Calculated properties

HSE06 gives SrCuZn2Ga (Imm2) a calculated electronic band gap of 0.00 eV.
rVV10 gives monoclinic AlInSc2N4 (#12) (ε_[100] = -1.6%, uniaxial) a calculated electronic band gap of 1.55 eV.
WC gives monoclinic Ga2In3P2Sb3 (#5) (remark: doubtful: the gap is so narrow that the bands may be crossed or inverted) a calculated electronic band gap of 0.05 eV.
HSE12 predicts that FrGaO2 (I-42d) (-2.4% biaxial strain in the (001) plane) has a calculated electronic band gap of 5.10 eV.
GW (G0W0 from r²SCAN) predicts that rhombohedral AgAsO3 (#148) has a calculated electronic band gap of 2.29 eV.
B3PW91 gives trigonal GaB2P3 (#156) (pressure: 4 GPa) a calculated electronic band gap of 1.11 eV.
HISS gives monoclinic In2Na2OSe3 (#5) a calculated electronic band gap of 2.72 eV.
HSE06 gives MnP-type NiSi (#62) (biaxially strained by +4.5% in the (001) plane, cell otherwise fixed) a calculated electronic band gap of 0.00 eV. In the lab, unstrained NiSi (Pnma) shows a band gap of 0 eV (a metal, no gap).
DD-PBE0 predicts that orthorhombic ZnCaBaTe3 (#63) has a calculated electronic band gap of 2.25 eV.
WC gives orthorhombic Na2GeCl4 (#65) a calculated electronic band gap of 3.03 eV.
PBEsol gives LuNiAs (P63/mmc) a calculated electronic band gap of 0.00 eV.
MVS gives monoclinic TiCd2O4 (#12) a calculated electronic band gap of 2.62 eV.